DFT results

Er2Fe14Ga3C2 in C2/m / DFT (PBE) / lattice parameter a 9.719 Å / lattice constant b 8.498 Å / cell length c 6.508 Å / β (conventional cell) 99.00 °
Ni$_3$Pb$_2$S$_2$ in R$\bar{3}$m, -1.5% biaxial strain in the (0001) plane / DFT (r2SCAN) / lattice parameter a 5.542 Å / cell length c 13.81 Å / volumetric mass density 8.876 g/cm³ / mean nearest-neighbor separation 2.346 Å / shortest S–neighbor distance in the first coordination shell 2.170 Å / distance from sulfur to the furthest atom in its first coordination sphere 2.170 Å; vs lab value: unstrained Ni3Pb2S2 (rhombohedral (shandite), R-3m): density = 8.86 g/cm³ (mineral, calculated from X-ray cell); unstrained Ni3Pb2S2 (β, shandite, R-3m): a = 5.576, c = 13.658 Å (298 K, natural specimen, X-ray diffraction)
RuBr$_3$ in P6$_3$/mcm, -1.2% biaxial strain in the (0001) plane / r²SCAN+D3(BJ) / lattice parameter a 6.377 Å / cell length c 5.825 Å / volumetric mass density 5.516 g/cm³ / mean nearest-neighbor separation 2.495 Å / shortest Ru–neighbor distance in the first coordination shell 2.495 Å / distance from ruthenium to the furthest atom in its first coordination sphere 2.495 Å; vs lab value: unstrained RuBr3 (P63/mcm): a = 6.487, c = 5.859 Å (293 K, diffraction); unstrained RuBr3 (hexagonal, P63/mcm): density = 5.3 g/cm³
WZrS2Te2 in Pm / PBE+D3(BJ) / lattice parameter a 6.160 Å / lattice constant b 3.403 Å / cell length c 13.49 Å / volumetric mass density 7.027 g/cm³ / mean nearest-neighbor separation 2.585 Å / β (conventional cell) 96.55 °
PdPtSi$_2$ in Pmn2$_1$ / DFT (r2SCAN) / lattice parameter a 3.564 Å / lattice constant b 5.579 Å / cell length c 6.014 Å / volumetric mass density 9.934 g/cm³ / mean nearest-neighbor separation 2.424 Å / shortest Pd–neighbor distance in the first coordination shell 2.413 Å
Ge$_3$Si in P3m1, +2.4% uniaxial strain along [11-20] / DFT (PBEsol) / lattice parameter a 3.963 Å / cell length c 19.53 Å / volumetric mass density 4.543 g/cm³ / mean nearest-neighbor separation 2.427 Å / shortest Ge–neighbor distance in the first coordination shell 2.420 Å / distance from germanium to the furthest atom in its first coordination sphere 2.475 Å
ZrTiCl6 in P-31m / rev-vdW-DF2 / lattice parameter a 6.255 Å / cell length c 5.884 Å / volumetric mass density 2.930 g/cm³ / mean nearest-neighbor separation 2.454 Å
TiSn$_2$Se$_6$ in C2/m, -1% uniaxial strain along [010] / PBE+D3(BJ) / lattice parameter a 13.43 Å / lattice constant b 3.696 Å / cell length c 8.825 Å / volumetric mass density 5.870 g/cm³ / mean nearest-neighbor separation 2.634 Å / shortest Ti–neighbor distance in the first coordination shell 2.578 Å
SnPtSe4, sheet / DFT (PBE) / lattice parameter a 3.813 Å / lattice constant b 6.588 Å / mean nearest-neighbor separation 2.571 Å / height difference Δz between the highest and lowest atoms 3.020 Å / shortest Se–neighbor distance in the first coordination shell 2.540 Å / distance from selenium to the furthest atom in its first coordination sphere 2.735 Å
Li3Cr2Fe2O8 in C2/m / PBE+U / lattice parameter a 10.26 Å / lattice constant b 5.972 Å / cell length c 5.940 Å / β (conventional cell) 125.1 °
MgO in P4$_2$/mnm / DFT (PBEsol) / lattice parameter a 5.506 Å / cell length c 3.275 Å / volumetric mass density 2.697 g/cm³ / mean nearest-neighbor separation 1.954 Å / shortest Mg–neighbor distance in the first coordination shell 1.954 Å / distance from magnesium to the furthest atom in its first coordination sphere 1.998 Å; vs lab value: MgO (Fm-3m): density = 3570 kg/m³ (323 to 373 K)
L12 AuAg$_3$ in Pm$\bar{3}$m / DFT (PBEsol) / lattice parameter a 4.054 Å / volumetric mass density 12.97 g/cm³ / mean nearest-neighbor separation 2.867 Å
BaCaMg4P4 in P2/m, +2% biaxial strain in the (100) plane / DFT (r2SCAN) / lattice parameter a 7.226 Å / lattice constant b 4.381 Å / cell length c 7.604 Å / volumetric mass density 2.749 g/cm³ / mean nearest-neighbor separation 2.703 Å / shortest Ba–neighbor distance in the first coordination shell 3.209 Å
Cd$_3$Zn$_3$S$_5$Se in Cm / DFT (PBEsol) / lattice parameter a 19.73 Å / lattice constant b 3.977 Å / cell length c 6.924 Å / volumetric mass density 4.756 g/cm³ / mean nearest-neighbor separation 2.384 Å / β (conventional cell) 96.80 °
Ca$_2$NiGaGe$_2$ in Pnnm / DFT (PBE) / lattice parameter a 10.89 Å / lattice constant b 11.39 Å / cell length c 4.054 Å
In$_5$GaP$_6$ in P3m1, -1.5% uniaxial strain along [0001] / DFT (PBEsol) / lattice parameter a 4.121 Å / cell length c 19.83 Å / volumetric mass density 4.722 g/cm³ / mean nearest-neighbor separation 2.488 Å / shortest Ga–neighbor distance in the first coordination shell 2.340 Å / distance from gallium to the furthest atom in its first coordination sphere 2.468 Å